Calculated properties

Calculations on ScZr2TaO8 (I-4) with r²SCAN yield a calculated Eg of 4.07 eV.
With rev-vdW-DF2, we obtain for wurtzite AlN (P63mc) a volume of 10.5 Å3/atom. In experiments on AlN (P63mc), the volume is 10.43 Å³/atom (diffraction).
Calculations on Cd₄SSeTe₂ (P3m1) with PET-OMat-S (machine-learned potential) yield a second-order elastic constant C44 of 12.45 GPa, a ν_VRH of 0.341, a longitudinal sound velocity vl (polycrystalline) of 3.344 km/s, an aggregate shear-wave velocity VS of 1.643 km/s and a Debye temperature (elastic) of 173.0 K.
With GGA-PBE, we obtain for LiAg₂ intermetallic (P3̄m1) a density of states N(E) averaged over approximately EF ± 0.2 eV of 0.295 states/eV per atom and a mean Fermi velocity ⟨vF⟩ of 10.95 10⁵ m/s.
With LDA, we obtain for TiSiC₂ (P3m1) a one-third of the trace of the high-frequency dielectric tensor of 12.94 and an orientationally averaged refractive index in the long-wavelength limit of 3.597.
Calculations on TiO₂ (titanium dioxide) (P3₁21) (+1% [112̄0] uniaxial strain) with AM05 yield an electron effective mass of 1.15 mₑ. Experimentally, unstrained TiO2 (anatase, I41/amd) has an electron mass of 1 m_e (smallest effective mass, slightly oxygen-deficient).
With GLLB-SC, we obtain for willemite-II silicon nitride a calculated Eg of 7.01 eV. Experiment gives Si3N4 (amorphous) a band gap of 5.0 eV (approximate value).
Calculations on Al₃P₂As (P3m1) with GGA-PBEsol yield a lattice parameter a of 3.916 angstrom, a lattice constant c of 9.591 angstrom, a ρ of 2.840 g/cc and an average nearest-neighbor distance of 2.382 angstrom.
Calculations on Ta3Nb4N7 (C2/m) with r²SCAN yield a density of states N(E) averaged over approximately EF ± 0.4 eV of 0.370 states/eV per atom.
Calculations on Ge3Sn3N8 (P-6) with GGA-PBEsol (remark: doubtful) yield a directionally averaged hole effective mass (harmonic mean) of 2.281 mₑ.
With GGA-PBE, we obtain for SbB₂N₃ (Cm) a ρ of 3.377 g/cc, an average nearest-neighbor distance of 1.556 angstrom, a lattice parameter a of 14.12 angstrom, a lattice parameter b of 2.716 angstrom, a lattice constant c of 10.42 angstrom and a β (conventional cell) of 114.1 degrees.
With PW91, we obtain for zirconium tantalum carbide (ZrTaC₂) (R3̄m) (+2.4% [0001] uniaxial strain) a density of states N(E) averaged over approximately EF ± 0.2 eV of 0.287 states/eV per atom and a mean Fermi velocity ⟨vF⟩ of 7.232 10⁵ m/s.